With PBEsol, we obtain for Ga2TaAsO8 in Cmmm a volume of 10.3 Å³/atom. Calculations on Ta2Nb2CN in P3m1 (+1% biaxial strain in the (0001) plane) with optB86b-vdW yield a volume of 13.9 Å³/atom. Calculations on orthorhombic VCuMgO4 in Cmcm with MS0 yield a volume of 11.0 Å³/atom. With r2SCAN, we obtain for monoclinic HgSnSrO2Cl2 in Cm a volume of 21.6 Å³/atom. With HSE06, we obtain for Ge5Si2C in P3m1 (-1.5% uniaxial strain along [11-20]) a volume of 19.1 Å³/atom. Calculations on CrP2 in P63/mmc with optB88-vdW+U yield a volume of 14.8 Å³/atom. With PBEsol, we obtain for trigonal AlAgS2 in P3m1 ((11-20) in-plane biaxial strain of -1.6%) a volume of 17.6 Å³/atom. When unstrained AlAgS2 (P3m1) is measured, the volume is 18.14 Å³/atom (diffraction). With HSE06, we obtain for orthorhombic Mo3CrV4 in Fmmm a volume of 13.7 Å³/atom. Calculations on orthorhombic V2NbC in Cmcm with r2SCAN+SOC yield a volume of 11.8 Å³/atom. With r2SCAN+SOC, we obtain for trigonal Zn2MoTa3C2 in P3m1 a volume of 14.0 Å³/atom. With r2SCAN+SOC, we obtain for half-Heusler PtMgSb a volume of 20.7 Å³/atom. Calculations on trigonal Sn3Se4Te2 in P-3m1 with rev-vdW-DF2 yield a volume of 27.8 Å³/atom. With HSE06, we obtain for rhombohedral SrBaNF in R3m a volume of 20.9 Å³/atom. With PET-OMat-S (machine-learned potential), we obtain for tetragonal InAsS4 in I-4 a volume of 28.1 Å³/atom. With MS2, we obtain for cubic RhW3 in Fm-3m a volume of 15.3 Å³/atom. Calculations on monoclinic Ga2InAg3S6 in C2/m with r2SCAN yield a volume of 21.6 Å³/atom. With r2SCAN, we obtain for monoclinic Zn2Ge2PAs3 in C2 a volume of 21.8 Å³/atom. With TM, we obtain for cubic Pb3ZnTe4 in P-43m a volume of 41.5 Å³/atom. With HSE06, we obtain for tetragonal In2Cu4TiSc in P4/mmm a volume of 15.7 Å³/atom. With LDA, we obtain for cubic IrNbTa2 in Fm-3m a volume of 16.0 Å³/atom. Calculations on cubic InRh2Li in Fm-3m with PBEsol yield a volume of 14.5 Å³/atom. With PBEsol, we obtain for rutile PbO2 (-0.75% strain applied along the [100] axis) a volume of 14.2 Å³/atom. Experimentally, unstrained PbO2 (P42/mnm) has a volume of 13.88 Å³/atom (diffraction). Calculations on orthorhombic Pd2Ta3HfSb6 in Fmm2 with PET-MAD-S 1.6 (machine-learned potential) yield a volume of 20.8 Å³/atom. With WC, we obtain for orthorhombic ordered SnS0.75Se0.25 in Pmmm a volume of 24.9 Å³/atom. Calculations on monoclinic BiSn2Ga2Zn2Sb5 in C2 with r2SCAN yield a volume of 31.2 Å³/atom. With LDA, we obtain for trigonal Al3Ga2BiAs6 in P3m1 a volume of 24.1 Å³/atom. With r2SCAN, we obtain for Cu2STe in P-4m2 (+2.4% biaxial strain in the (100) plane) a volume of 21.0 Å³/atom. With SevenNet-0 (machine-learned potential), we obtain for Al4PN2Sb in Pm a volume of 15.9 Å³/atom. With r2SCAN, we obtain for hexagonal ZnLuLi in P-62m a volume of 19.9 Å³/atom. Calculations on rhombohedral MoNbZrP3 in R3 with r2SCAN+SOC yield a volume of 16.3 Å³/atom. Calculations on rhombohedral Ir3CoSb4Te4 in R3 ((0001) in-plane biaxial strain of +1.2%) with PET-OMat-S (machine-learned potential) yield a volume of 22.5 Å³/atom. Calculations on orthorhombic AlNiPtCo2Si in I212121 with PET-OMat-S (machine-learned potential) yield a volume of 13.7 Å³/atom.